Simulation summary

According to LDA, Cd2SiO4 (space group No. 55) has a calculated min. direct gap of 1.265 eV.
At the HSE06 level, the (11-20) surface of Cs2PdC2 (space group P-3m1) (5.8 Å film) shows a calculated min. direct gap of 1.405 eV.
At the r²SCAN level, the (110) surface plane of diamond cubic Si (space group No. 227) (film thickness: 15.5 Å, termination: H) shows an IP of 4.81 eV.
At the r²SCAN level, Sb at the Bi position in Li2MgBi (space group No. 123) (substitution level 1/8) shows a substitution energy E_sub of -0.34 eV.
At the HSE03 level, WMo3SeSTe6 (space group Pm) (remark: doubtful: it includes the strain energy of another functional's geometry) shows a ΔH_mix relative to WMo3Se2Te6 (Pm) and WMo3S2Te6 (Pm) of -0.881 meV per atom.
According to PBE, a neutral Al vacancy in GaAlO3 (space group R32) (40-atom cell) has a M_tot per cell of 3 Bohr magnetons and a largest local spin magnetic moment μ_spin of 0.437 Bohr magnetons.
At the PBE level, the (110) surface plane of sinoite (Si2N2O) (4.7 Å thin film) shows an electron affinity of 3.47 eV.
At the r²SCAN level, Ti3CoNi2GeSi2 (space group Pm) shows an average DOS within approximately ±0.4 eV of the Fermi level of 0.655 states/eV per atom.
At the PBE level, HfTaNbC3 (space group I4mm) shows an average DOS within approximately ±0.4 eV of the Fermi level of 0.320 states/eV per atom.
At the PBE level, half-Heusler MnCoSb (space group F-43m) shows a lattice parameter along the a axis of 5.819 Å. When MnCoSb (F-43m) is measured, a = 5.9 Å (cubic fluorite-like).
At the r2SCAN+D3(BJ) level, AgBiPCl (space group No. 160) shows an E_form of -0.29 eV per atom.
According to PBE, Ga3NAs2 (space group No. 8) has a ρ of 5.395 g/cc, an average nearest-neighbor distance of 2.188 Å, a lattice parameter along the a axis of 14.10 Å, a b of 3.781 Å, a c of 8.969 Å and an interaxial angle β in the conventional cell of 106.2 °.
At the PBE level, the (10-10) surface plane of NiAs-type CrTe (3.6 Å thin film) shows a surface energy of 0.37 J/m^2.
According to HSE06@PBE, the (010) surface plane of ordered Sn0.5Si0.5O2 (space group No. 14) (6.8 Å thin film) has an IP of 9.21 eV.
According to PBE0, the neutral P vacancy (site 2 of 5) in ordered Ga0.2Al0.8P (space group No. 8) (30-atom simulation cell) (remark: doubtful) has a M_tot per cell of 1 Bohr magnetons.
At the SevenNet-0 (machine-learned potential) level, InAlS3 (space group No. 148) shows a lowest optical phonon frequency at Γ (imaginary shown as negative) of 44.21 1/cm.
According to SevenNet-0 (machine-learned potential), PbZrO3 (space group No. 38) has a volume per atom of 15.2 Å³ per atom. As measured, it has a volume of 14.36 Å³/atom (diffraction).
At the r²SCAN level, an atomically thin sheet of ordered Sn0.25Si0.75SSe shows a calculated E_gap of 0.63 eV.
According to PBEsol+D3, the (100) surface plane of K2Zn6O7 (space group No. 136) (10.8 Å thin film) has a surface energy of 1.13 J/m^2.
At the PBEsol level, FeNi3 (space group No. 225) (remark: doubtful: the cell and its end members may not have kept one structure) shows an alloy formation energy referenced to the Im-3m phases of iron and nickel of -40.94 meV per atom.
According to PBEsol, AuAg3In (space group Cm) has a lattice parameter along the a axis of 5.208 Å, a b of 2.937 Å, a c of 11.82 Å, a ρ of 11.81 g/cc, an average nearest-neighbor distance of 2.867 Å and an average distance between Ag and its 12 nearest neighbours of 2.931 Å.
At the PBE+D3(BJ) level, the neutral Te vacancy in ordered ZnTe0.5Se0.5 (space group No. 115) (32-atom supercell, referenced to the pure elements) (remark: doubtful: it includes the strain energy of another functional's geometry) shows an energy of formation of 2.80 eV.
At the HSE06 level, HfSn2S5Se (space group P3m1) shows a calculated largest gap near EF of 1.360 eV and a calculated HOMO-LUMO energy gap ΔEHL of 1.360 eV.
At the HSE06@PBE level, BeZnSe2 (space group I-42d) shows a calculated E_gap of 3.40 eV.